Calculations on Ga3AlPSb3 in Pmm2 with r2SCAN yield a lattice constant a of 4.220 Å, a lattice constant b of 4.228 Å, a lattice constant c of 11.93 Å, a density of 4.936 g/cm³ and a mean distance to the nearest neighbour of 2.563 Å.
Calculations on MgV2TaO6 in R3 with r2SCAN yield a lattice constant a of 5.128 Å, a lattice constant c of 14.13 Å, a density of 6.242 g/cm³ and a mean distance to the nearest neighbour of 1.996 Å.
Calculations on In2Al4PSb5 in Cm (-2.4% biaxial strain in the (001) plane) with HSE06 yield a lattice constant a of 22.13 Å, a lattice constant b of 4.270 Å, a lattice constant c of 7.655 Å, a density of 4.742 g/cm³, a mean distance to the nearest neighbour of 2.570 Å and a shortest distance from P to its first shell of neighbours of 2.362 Å.
With r2SCAN, we obtain for TiVN2 in C2/m (+0.75% uniaxial strain along [001]) a lattice constant a of 9.715 Å, a lattice constant b of 2.943 Å, a lattice constant c of 5.230 Å, a density of 5.731 g/cm³, a mean distance to the nearest neighbour of 2.026 Å and a shortest distance from Ti to its first shell of neighbours of 2.022 Å.
With HSE06+D3, we obtain for PbH4 in C2/c (P = 1 GPa) a lattice constant a of 8.778 Å, a lattice constant b of 4.357 Å, a lattice constant c of 8.740 Å, a density of 4.931 g/cm³, a mean distance to the nearest neighbour of 1.749 Å and a shortest distance from Pb to its first shell of neighbours of 1.748 Å.
With HSE06, we obtain for Mg3Pb4S7 in R-3m a lattice constant a of 3.956 Å, a lattice constant c of 69.70 Å, a density of 5.938 g/cm³, a mean distance to the nearest neighbour of 2.804 Å, a shortest distance from Pb to its first shell of neighbours of 2.925 Å and a longest distance from Pb to its first shell of neighbours of 2.954 Å.
Calculations on Pb2BiTaO6 in P4/mmm (at 8 GPa) with r2SCAN yield a lattice constant a of 4.158 Å, a lattice constant c of 8.350 Å, a density of 10.35 g/cm³, a mean distance to the nearest neighbour of 2.200 Å, a shortest distance from Bi to its first shell of neighbours of 2.079 Å and a longest distance from Bi to its first shell of neighbours of 2.258 Å.
Calculations on Cd3ZnS2Te2 in R3m ((0001) biaxial strain, ε = -1%) with HSE06 yield a lattice constant a of 4.281 Å, a lattice constant c of 42.77 Å, a density of 5.299 g/cm³, a mean distance to the nearest neighbour of 2.541 Å, a shortest distance from Cd to its first shell of neighbours of 2.529 Å and a longest distance from Cd to its first shell of neighbours of 2.831 Å.
With r2SCAN, we obtain for Nb4CoPt3Al4 in Pm (-1.6% uniaxial strain along [010]) a lattice constant a of 6.627 Å, a lattice constant b of 3.708 Å, a lattice constant c of 7.530 Å, a density of 10.08 g/cm³, a mean distance to the nearest neighbour of 2.509 Å and a shortest distance from Pt to its first shell of neighbours of 2.406 Å.
With r²SCAN+D3(BJ), we obtain for Sb3Ga3N5As in P3m1 (P = 3 GPa) a lattice constant a of 3.219 Å, a lattice constant c of 21.84 Å, a density of 6.094 g/cm³, a mean distance to the nearest neighbour of 2.036 Å, a shortest distance from Ga to its first shell of neighbours of 1.864 Å and a longest distance from Ga to its first shell of neighbours of 1.878 Å.
Calculations on brannerite-type zinc metavanadate (under uniaxial strain of -2% in the [001] direction) with r2SCAN yield a lattice constant a of 9.265 Å, a lattice constant b of 3.525 Å, a lattice constant c of 6.441 Å, a density of 4.494 g/cm³, a mean distance to the nearest neighbour of 1.745 Å and a shortest distance from O to its first shell of neighbours of 1.668 Å. Experiment gives ZnV2O6 (monoclinic ambient phase, C2/m) a = 9.265, b = 3.524, c = 6.589 Å (300 K, powder XRD, on the paper's own axes). Experiment gives unstrained ZnV2O6 (C2) a density of 4350 kg/m³.
With r2SCAN, we obtain for IrPtNi3Al5 in P4mm ((001) biaxial strain, ε = +2.4%) a lattice constant a of 2.981 Å, a lattice constant c of 14.42 Å, a density of 9.044 g/cm³, a mean distance to the nearest neighbour of 2.537 Å, a shortest distance from Al to its first shell of neighbours of 2.504 Å and a longest distance from Al to its first shell of neighbours of 3.183 Å.